compound; symmetry; system; functional; remark; result; observed
hexagonal ZrScInC; P6̄m2, no. 187; -; PET-OMat-S (machine-learned potential); without LO-TO splitting; highest zone-center phonon frequency 494 cm⁻¹; -
hexagonal RhSn; P6₃/mmc, no. 194; -; DFT-r2SCAN; -; volume 19 Å³ per atom; RhSn (P213): volume 16.90 Å³/atom (diffraction)
trigonal cesium hexafluorotitanate; P3̄m1, no. 164; -0.75% biaxial strain parallel to (0001); DFT-PBEsol; -; "lattice constant a 6.104 Å; lattice constant c 5.037 Å; density 4.369 g/cm³; mean distance to the nearest neighbour 2.148 Å; shortest distance from Cs to its first shell of neighbours 3.095 Å; longest distance from Cs to its first shell of neighbours 3.247 Å"; "unstrained Cs2TiF6 (P-3m1): density 4.1 g/cm³; unstrained Cs2TiF6 (hexagonal, P-3m1): a = 6.15, c = 4.96 Å (X-ray diffraction)"
zinc-blende boron phosphide; F4̄3m, no. 216; uniaxial [111] strain of -1.5%; DFT-PBE; -; volume 12 Å³ per atom; unstrained BP (F-43m): volume 11.77 Å³/atom (diffraction)
orthorhombic HZO; Pmmn, no. 59; uniaxial [100] strain of -0.8%; DFT-PBEsol; -; volume 11 Å³ per atom; -
B2 AlPd; Pm-3m; +1.6% uniaxial strain along [110]; DFT-PBEsol; -; lowest optical phonon at the zone centre (negative if imaginary) 225.9 cm⁻¹; -
InGa2BN4; P3m1; at 4 GPa; PBE0@PBE; -; theoretical band gap 2.8 eV; -
cubic TaGe₃; Pm3̄n, no. 223; -; DFT-PBE; -; formation energy 0.2 eV per atom; -
L12 YIn₃; -; -; DFT-PBE; -; "Poisson's ratio (Hill average) 0.303; longitudinal speed of sound in a polycrystal 3.480 km/s; transverse speed of sound in a polycrystal 1.852 km/s; elastic Debye temperature 209.8 K"; -
trigonal Sn₅Ge₇Si₄; P3m1, no. 156; -; DFT-PBEsol; -; "lattice constant a 4.139 Å; lattice constant c 27.44 Å; density 4.955 g/cm³; mean distance to the nearest neighbour 2.492 Å"; -
tetragonal Ag₂Cu₂SeTe; P4mm, no. 99; -; DFT-PBEsol; -; volume 18 Å³ per atom; -
B2 CoFe; Pm3̄m, no. 221; -; TPSS; -; volume 11 Å³ per atom; volume 11.66 Å³/atom (diffraction)
cubic AgCuAuSn; F4̄3m, no. 216; -; DFT-PBEsol; -; volume 17 Å³ per atom; -
tetragonal ZnSn₅O₆; P4mm, no. 99; -; r²SCAN+D3(BJ); -; theoretical band gap 0.6 eV; -
KCr4V3O12; R-3; -; PBE+U; -; formation energy -2.2 eV per atom; -
orthorhombic V₃B₄; Immm, no. 71; -; revTPSS; -; density of states within about 0.2 eV of the Fermi level 0.403 states/eV per atom; -
CsLuF4; R-3m; -; DFT-PBEsol; -; "shear modulus (Hill average) 27.08 GPa; Young's modulus (Hill average) 70.52 GPa; elastic constant C11 92.84 GPa; elastic constant C12 49.62 GPa; elastic constant C13 35.12 GPa; elastic constant C33 109.0 GPa"; -
ScInAl2O6; R3; -2% biaxial strain in the (11-20) plane; DFT-PBE; -; theoretical smallest direct gap 3.535 eV; -
Li2NbTaO6; R3; -; HSE06@PBE; -; theoretical smallest direct gap 6.016 eV; -
Pb2CGe; P-4m2; -; DFT-PBE; -; density of states within about 0.2 eV of the Fermi level 0.366 states/eV per atom; -
trigonal NiCuSn; P3m1, no. 156; -; SevenNet-0 (machine-learned potential); without LO-TO splitting; highest zone-center phonon frequency 226 cm⁻¹; -
hexagonal WMo₃Se₈; P6̄m2, no. 187; [0001]–[112̄0] shear strain: +4.5%; r²SCAN+D3(BJ); -; "lowest optical phonon at the zone centre (negative if imaginary) 10.72 cm⁻¹; mean electronic relative permittivity 12.72; long-wavelength refractive index (mean over directions) 3.567"; -
orthorhombic W₄Pt₃; Fmm2, no. 42; in the W₄Ag₃ lattice; DFT-PBE; -; "mean distance to the nearest neighbour 2.735 Å; mean distance from the Pt site to its 14 nearest neighbours 3.007 Å"; -
TiSiO4; P2/c; -; rVV10; doubtful; hole mass (harmonic mean over directions) 1.673 m_e; -